Computed values

| Crystal | Space group | Case | Theory | Volume [Å³ per atom] | lab value |
|---|---|---|---|---|---|
| ordered Mg0.8Zn0.2S | No. 12 | - | DFT-PBE | 17.6 | - |
| Ge2BiSb3Te8 | No. 21 | - | PET-MAD-S 1.6 (machine-learned potential) | 32.4 | - |
| SnZnO2 | No. 156 | - | PBE+D3(BJ) | 15.4 | - |
| Al2InGa3As6 | P31m | +1.6% biaxial strain in the (0001) plane | DFT-PBEsol | 24.1 | - |
| LiAg2 | No. 227 | - | MACE-MPA-0 (machine-learned potential) | 20.3 | - |
| InGaO3 | No. 148 | (0001) in-plane biaxial strain of +2.4% | DFT-PBEsol | 11.5 | unstrained InGaO3 (P63/mmc): volume 11.42 Å³/atom (diffraction) |
| TiO2(B) | No. 12 | - | AM05 | 11.9 | TiO2 (P42/mnm): volume 10.39 Å³/atom (diffraction) |
| Ti3Pt3Ge2Si | No. 156 | (0001) in-plane biaxial strain of -0.5% | DFT-PBE | 17.5 | - |
| Ca3VRhO6 | No. 167 | - | PBE+U | 12.2 | - |
| Cd2Sn2S3Se | No. 8 | pressure: 4 GPa | MACE-MPA-0 (machine-learned potential) | 22.4 | - |
| monoclinic ZrO2 | No. 14 | - | DFT-PBEsol | 11.6 | volume 11.74 Å³/atom (diffraction) |
| NaLaHf2Se6 | Amm2 | - | MACE-MPA-0 (machine-learned potential) | 28.3 | - |
| ordered Al0.4Ga0.6P | No. 160 | - | MACE-MPA-0 (machine-learned potential) | 20.8 | - |
| L12 LuPt3 | No. 221 | - | rSCAN | 16.7 | volume 16.33 Å³/atom (diffraction) |
| TiAuCu2 | No. 123 | - | DFT-PBEsol | 14.1 | - |
| ordered In0.25Ga0.75Sb | No. 38 | - | SevenNet-0 (machine-learned potential) | 31.7 | - |